Simulation summary

Within HSE06+D3(BJ), Zr3TiSe2Te6 (P2/m) (+1% biaxial strain in the (001) plane) is found to have a calculated bandgap of 0.00 eV.
Within HISS+SOC, ordered Cd₀.₂₅Zn₀.₇₅O (P3m1, No. 156) is found to have a calculated bandgap of 2.47 eV. Experimentally, Cd0.25Zn0.75O (alloy, P63mc) has a band gap of 2.46 eV (film, near-band-edge luminescence).
Within DFT-LDA, InFrO₂ (I4̄2d, No. 122) (+1% [100] uniaxial strain) is found to have a calculated bandgap of 1.57 eV.
Ba2HgO3 (R-3m) was studied in HSE06 hybrid DFT, where its calculated bandgap equals 3.51 eV.
CuAuPd₂ (P4/mmm, No. 123) was studied in OFR2, where its calculated bandgap equals 0.00 eV.
MnNiLaGe₂ (F222, No. 22) was studied in DFT-LDA, where its calculated bandgap equals 0.00 eV.
BiLaLi₂S₄ (P2/m, No. 10) was studied in DFT-LDA, where its calculated bandgap equals 1.50 eV.
AgHg2BSe4 (I-4) (-0.8% biaxial strain in the (001) plane) was studied in HSE06 hybrid DFT, where its calculated bandgap equals 0.69 eV.
BaSrCdF6 (Imm2) was studied in r2SCAN meta-GGA, where its calculated bandgap equals 5.49 eV.
Within evGW0@PBEsol, Ba2PbGeO6 (P21) is found to have a calculated bandgap of 3.49 eV.
Within HSE06 hybrid DFT, HfCrPt4 (Pmmm) (on the lattice of HfMoPt4) is found to have a calculated bandgap of 0.00 eV.
orthorhombic NbKO₃ was studied in DD-r2SCANH, where its calculated bandgap equals 4.09 eV.